DFT results

GGA-PBEsol gives Ta4WCr in P4/mmm, tetragonal a N(E) within ~0.4 eV of E_F of 1.031 states/eV per atom. rVV10 predicts that a sheet of Mn2SSe2 in R-3m (2 layers) has a ⟨d_NN⟩ of 2.520 Å, a vertical distance between the top and bottom atoms of 14.84 Å and an average layer spacing d_avg of 8.898 Å. LDA predicts that a Cd dopant on a Pd site (11-fold site) in Pd2Si in P31m, trigonal (1-in-18 replacement) has a N(E) within ~0.4 eV of E_F of 0.168 states/eV per atom. r²SCAN+SOC gives Cu substituting for Ag (site 3 of 3) in Ag6Zn6Sn in C2/m (1 in 12) (remark: doubtful: the cells may differ in a second way, such as a distortion that only some of them made, so their differences needn't come from the stated change) a ΔE_sub of 0.12 eV. r²SCAN gives a neutral Sc-site vacancy in ScHfN in P3m1, trigonal (27-atom cell, μ_i = μ_i(pure element)) a formation enthalpy of 3.39 eV. HSE06 predicts that a (110) slab of L21 TiCu2Al (8.4 Å thick film) has a computed VBM–CBM gap of 0.00 eV. optPBE-vdW predicts that a sheet of C3NH5Br in P-1, triclinic (layer number N = 1) has an ionization potential (IP) of 6.95 eV. mBEEF gives a (001) slab of ScAgTe2 in P-42_1m, tetragonal (18.2 Å thick film) an ionization potential (IP) of 5.19 eV. HSE06 gives La2Os4Ga3CuC2 in I4mm, tetragonal a computed VBM–CBM gap of 0.00 eV. DD-RSH-CAM predicts that FeSi2 in Cmce, orthorhombic has a computed largest eigenvalue gap in the neighborhood of the Fermi level of 1.452 eV and a computed energy gap between occupied and unoccupied states of 1.452 eV. When it is measured, the band gap is 0.81 eV (beta (orthorhombic), single crystal, 4 K, optical transmission). r²SCAN gives double perovskite Sr2InReO6 a volume of 13.2 Å³/atom. r²SCAN gives a P dopant on a Se site (site 1 of 2) in MgScSe2 in R3m, rhombohedral (1-in-14 replacement) an a of 3.775 Å, a lattice parameter c of 19.98 Å, a ⟨d⟩ from the doped site to its 6 NNs of 2.629 Å and a relative change in mean atomic volume of -0.177 %. HISS predicts that a (10-10) slab of Ba2Pt3Zn6 in P-62m, hexagonal (6.8 Å thick film) (remark: doubtful: it includes the strain energy of another functional's geometry) has an E_surf of 0.64 J/m². r²SCAN predicts that BaRu2Sb2 in Fmmm, orthorhombic has a N(E) within ~0.4 eV of E_F of 0.398 states/eV per atom. r²SCAN gives La4FeNiO8 in C2/m, monoclinic (remark: doubtful: it includes the strain energy of another functional's geometry) an enthalpy of formation of -2.99 eV per atom. WC predicts that a (001) slab of ScNiP in Pnma, orthorhombic (14.0 Å thick film) (remark: doubtful: it includes the strain energy of another functional's geometry) has an E_surf of 2.35 J/m². mBEEF predicts that a neutral Ti-on-Li antisite defect in LiTi3O6 in R3, rhombohedral (40-atom cell, μ_i = μ_i(pure element)) (remark: doubtful: it includes the strain energy of another functional's geometry) has a formation enthalpy of 0.62 eV. rev-vdW-DF2 gives a S dopant on a Te site (site 3 of 3) in Ag2SnTe3 in Cc, monoclinic (1-in-18 replacement) a computed energy gap between occupied and unoccupied states of 0.050 eV. r²SCAN predicts that an As dopant on a Si site (6-fold site) in TiTaSi in P31m, trigonal (1-in-9 replacement) has an a of 6.790 Å, a lattice parameter c of 3.537 Å, a ⟨d⟩ from the doped site to its 6 NNs of 2.487 Å and a relative change in mean atomic volume of 0.326 %. r²SCAN predicts that a Mo dopant on a Zr site in Zr3Ti3Sn2Si in P-62m, hexagonal (1-in-9 replacement) has a ΔE_sub of 1.55 eV. r²SCAN gives P substituting for S in Cs4SSe in R-3m (1 in 4) an a of 5.918 Å, a lattice parameter c of 28.70 Å, a ⟨d⟩ from the doped site to its 8 NNs of 3.648 Å and a relative change in mean atomic volume of 1.375 %. GGA-PBEsol predicts that the (100) surface of SrMg2PtIn in I4mm (13.1 Å film) has a N(E) within ~0.2 eV of E_F of 0.561 states/eV per atom. LDA gives a (010) slab of K2HOBr in P2_1/m, monoclinic (6.3 Å thick film) an electron affinity (EA) of 1.82 eV. GGA-PBEsol predicts that a Pt dopant on a Ni site (next to 4 Cu and 8 Ni) in Co3Ni4Cu in P4mm, tetragonal (x_Pt = 6.25%) has an a of 2.468 Å, a lattice parameter c of 14.04 Å, a ⟨d⟩ from the doped site to its 12 NNs of 2.514 Å and a relative change in mean atomic volume of 1.747 %.